Simulation summary

Crystal  Space group  System  Theory  Remark  Calculated E_gap [eV]  experiment
La4CoTe2  I4/mmm  (100) surface, 7.3 Å film  r2SCAN+rVV10  -  0.00  -
orthorhombic Zr2NiPt  Pmc21, orthorhombic  -  PBEsol  -  0.00  -
rhombohedral ZnReF6  R-3, rhombohedral  -  HSE06  -  3.95  -
Al5P2AsSb2  Imm2  (100) surface, 6.1 Å film  PBEsol+D3  doubtful: the gap is so narrow that the bands may be crossed or inverted  0.07  -
trigonal Sr5Nb2V2O15  P3m1, trigonal  -  HSE06  -  2.97  -
ZnVO3  Pnma  (001) surface, 5.0 Å film  HSE06  -  2.53  -
Pd4Ni2Ge2Si  Amm2  (010) surface, 5.4 Å film  HISS  -  0.00  -
monoclinic BaSF  C2/m, monoclinic  -  HSE12s  -  3.69  band gap = 2.7 eV (optical reflectance)
AgCu3  Imma  (001) surface, 22.1 Å film  HSE12s  -  0.00  -
Sn2SeSO10  C2  -  HSE06  -  4.27  -
trigonal Pb2Bi2S5  P-3m1, trigonal  two-dimensional crystal, 2 layers  LAK  -  1.40  -
Rb4CuAu3O8  Cm  -  GW (G₀W₀@r2SCAN)  -  3.25  -